First-principles data

crystal	symmetry	observed	theory	remark	highest zone-center phonon frequency [cm⁻¹]
LiAuS	Cmcm, #63	-	r2SCAN	without LO-TO splitting	390
NaPa3O8	I4/mmm, #139	-	r2SCAN+rVV10	without LO-TO splitting	675
KCaBi	P4/nmm	-	r2SCAN+rVV10	without LO-TO splitting	198
titanyl sulfate	Cc, #9	-	r2SCAN+D4	without LO-TO splitting	1206
In(CN2)F	Pmmm	-	HSE06	without LO-TO splitting	2126
K3AuSe2	R-3c, #167	-	r2SCAN+rVV10	without LO-TO splitting	240
RbSc(SeO3)2	P63mc, #186	-	r2SCAN	without LO-TO splitting	920
Pb2O(SeO4)	C2/m	-	HSE06	without LO-TO splitting	879
CsCuHfS3	Cmcm	-	r2SCAN	without LO-TO splitting	346
molybdenum ditelluride	P63/mmc, #194	highest zone-centre phonon = 290 cm⁻¹ (micro-Raman)	HSE06+D3	without LO-TO splitting	314
BiB3S6	P-6c2, #188	-	r2SCAN+rVV10	without LO-TO splitting	980
LiBa2SbTe	P-6m2	-	r2SCAN+rVV10	without LO-TO splitting	335
cesium tin bromide	P4/mbm, #127	-	r2SCAN	without LO-TO splitting	149
Be2B3P7O24	P2/c, #13	-	r2SCAN+rVV10	without LO-TO splitting	1369
CsTa(PO4)2	C2/m, #12	-	r2SCAN	without LO-TO splitting	1291
Hg2Zn3(CN)4Cl2	Cm, #8	-	r2SCAN+rVV10	without LO-TO splitting	2282
LaCuTeSe	P3m1, #156	-	r2SCAN	without LO-TO splitting	180
AgLuTe2	R-3m, #166	-	r2SCAN	without LO-TO splitting	135
Na3BiS4	I-43m, #217	-	r2SCAN	without LO-TO splitting	332
Hf3GeO8	P1, #1	-	r2SCAN	without LO-TO splitting	791
Li2HgSBr2	Cmc21, #36	-	r2SCAN+rVV10	without LO-TO splitting	366
BaMgH2F2	Cmc21	-	r2SCAN+rVV10	without LO-TO splitting	1289
Cs2OsWO8	I-42m, #121	-	r2SCAN	without LO-TO splitting	1007
LiSnN	P63mc, #186	-	r2SCAN+rVV10	without LO-TO splitting	556
cesium antimony iodide	R3m, #160	Cs3Sb2I9 (layered polymorph, P-3m1): highest zone-centre phonon = 166.3 cm⁻¹ (powder, 300 K, Raman spectroscopy)	r2SCAN+rVV10	without LO-TO splitting	171
Cs2KAl3F12	R-3m, #166	-	r2SCAN	without LO-TO splitting	700
LiClO4	Pnma	-	r2SCAN	without LO-TO splitting	1202
MgScAlO4	R3m, #160	MgScAlO4 (alloy, R-3m): highest zone-centre phonon = 840 cm⁻¹ (polarised Raman scattering)	r2SCAN	without LO-TO splitting	735
Na2NbSbO6	P21/c, #14	-	r2SCAN	without LO-TO splitting	880
Li2ThN2	P-3m1	-	r2SCAN	without LO-TO splitting	550
Cs2RbAlF6	Fm-3m, #225	-	r2SCAN	without LO-TO splitting	560
La17Sc15O48	P-1	-	r2SCAN	without LO-TO splitting	663